{"formula": "B11 CuTi", "case": "biaxially strained by +1.5% in the (001) plane", "xc": "DFT (PBEsol)", "mean atomic volume [A^3/atom]": 14.1, "experiment": "unstrained CuTi (P4/nmm): volume 14.22 Å³/atom (diffraction)"}
{"formula": "MnI3O9", "sg": "P21", "xc": "PBE+U", "mean atomic volume [A^3/atom]": 15.8}